Calculated properties

DFT (PBEsol) gives the (100) surface of GeZrO4 (Cmmm) (13.1 Å film) an ionisation energy of 7.76 eV.

PET-OMat-S (machine-learned potential) gives an ordered PtGe0.5Si0.5(100) slab (Pmn2_1) (film 7.3 angstroms in thickness) a surface energy of 1.18 J m-2.

DFT (PBE) gives a neutral tantalum-on-vanadium antisite defect in Ti2TaVSi4 (Pmm2) (32-atom supercell) an average nearest-neighbor outward relaxation at the defect site of 0.063 angstrom and a maximum host-atom displacement of 0.140 angstrom.

DFT-LDA predicts that HfVH4 (R-3m) has a spin polarization ratio near the Fermi energy of 2.69 %.

HSE06 hybrid DFT gives As substituting for S (next to 1 Cd and 3 Zn) in CdZn2S3 (P3m1) (8.33% As) (remark: doubtful) a net spin magnetization integrated over the cell of 0.000 Bohr magnetons and a largest single-site spin moment (m_max) of 0.000 Bohr magnetons.

DFT (PBEsol) gives a TaMoN2(10-10) slab (P-3m1) (film 9.9 angstroms in thickness) a surface energy of 2.30 J m-2.

SevenNet-0 (machine-learned potential) gives ZrWO4 (Pc) a bulk modulus K of 140 GPa.

PBEsol0 predicts that vacancy-ordered double perovskite rubidium hexachloroplatinate(IV) (Fm-3m) (remark: doubtful) has a computed largest gap near E_F of 3.976 eV.

HSE06@PBE predicts that a neutral selenium vacancy defect (site 1 of 4) in a sheet of BiSb3Se4Te2 (20-atom supercell) has an electron affinity (EA) of 4.40 eV.

HSE06 hybrid DFT predicts that a wurtzite aluminium arsenide(11-20) slab (film 4.0 angstroms in thickness) has an ionisation energy of 6.19 eV. When AlAs (F-43m) is measured, the ionisation energy is 6 eV.

MACE-MPA-0 (machine-learned potential) predicts that a MgAl(001) slab (P2/m) (film 22.7 angstroms in thickness) has a surface energy of 0.58 J m-2.

HSE06 hybrid DFT gives 2H-WTe2 (P63/mmc) a computed band gap of 1.20 eV. Measurements on WTe2 (1T', 6-layer polytype) find a band gap of 0.06 eV (quantum spin Hall monolayer on bilayer graphene/6H-SiC, ARPES).

vdW-DF2 gives Cd2HfTiO6 (R3) a formation energy from the elements of -2.72 eV per atom.

DFT (PBE) predicts that ordered W0.4Mo0.6 (C2/m) has a volume per atom of 15.9 A^3/atom.

SCAN gives a Bi3SbSe3Te3(010) slab (Cm) (film 8.5 angstroms in thickness) an ionisation energy of 5.01 eV.

DFT (PBEsol) predicts that InAlO3 (P6_3/mmc) has a formation energy from the elements of -2.34 eV per atom.

HSE06@PBE gives a 2D form of BiSbSeTe2 (R3m) (1-layer) a computed smallest valence-to-conduction band gap at the same k-point of 1.442 eV.

r2SCAN meta-GGA gives a neutral arsenic vacancy defect in ordered AlAs0.5P0.5 (P-4m2) (32-site supercell, all Δμ = 0 relative to the elemental phases) (remark: doubtful: it includes the strain energy of another functional's geometry) a defect formation energy of 4.57 eV.

PBE+D3 gives a B1 lithium chloride(110) slab (film 3.6 angstroms in thickness) (remark: doubtful: it includes the strain energy of another functional's geometry) a surface energy of 0.45 J m-2.

r2SCAN meta-GGA predicts that the (001) surface of YSc4N5 (I4/m) (4.6 Å film) has an electron affinity (EA) of 2.31 eV.

MACE-MPA-0 (machine-learned potential) predicts that high-temperature tetragonal niobium oxide phosphate has a volume per atom of 12.8 A^3/atom. In experiments on NbPO5 (P4/n), the volume is 11.97 Å³/atom (298 K, diffraction).

DFT (PBEsol) gives the (100) surface of CoNiSi (Pnma) (4.9 Å film) a DOS near E_F (about ±0.2 eV) of 1.139 states/eV per atom.

DFT-LDA gives a 2D form of WMoS2Te2 (at an in-plane biaxial strain of +2.4%) an ionisation energy of 5.38 eV.

vdW-DF-cx predicts that a Ge3C(11-20) slab (P3m1) (film 8.9 angstroms in thickness) has an ionisation energy of 4.60 eV.

DFT (PBEsol) predicts that YCo4B (P6/mmm) has an a of 4.925 angstrom and a c of 6.749 angstrom. Measurements on it find a = 5.026 Å (CeCo4B type, 298 K).

DFT (PBE) predicts that CdMg3Se4 (P-43m) has a ρ of 3.772 g/cc, an average nearest-neighbor distance ⟨d_NN⟩ of 2.607 angstrom, an a of 6.043 angstrom and an avg. distance from Mg to its 4 NNs of 2.596 angstrom.

DFT (PBE) gives Ga substituting for Al in Nb3AlC2 (P63/mmc) (25% Ga) an a of 3.125 angstrom, a c of 19.14 angstrom, a mean distance between the dopant and its 12 nearest neighbours of 2.990 angstrom and a relative change in volume per atom of -0.088 %.

MACE-MPA-0 (machine-learned potential) predicts that CoPtPd4Ni2 (R3m) (remark: doubtful: the cell and its end members may not have kept one structure) has a mixing enthalpy with respect to R3m CoPd2Ni and R3m PtPd2Ni of 1.523 meV atom⁻¹.

RPBE gives a ReSTe(001) slab (F-43m) (film 15.3 angstroms in thickness) (remark: doubtful: it includes the strain energy of another functional's geometry) a surface energy of 0.35 J m-2.

DFT (PBEsol) predicts that Ga3Sb2As (Cm) has a volume per atom of 26.5 A^3/atom.

LDA (VWN) predicts that a 2D form of ZrTe2 (zirconium(IV) telluride) (P-3m1) (3 monolayers) has a DOS near E_F (about ±0.2 eV) of 0.338 states/eV per atom.

DFT-LDA predicts that a 2D form of ScSbSeTe2 (R3m) (1-layer) (remark: doubtful) has an ionisation energy of 4.50 eV.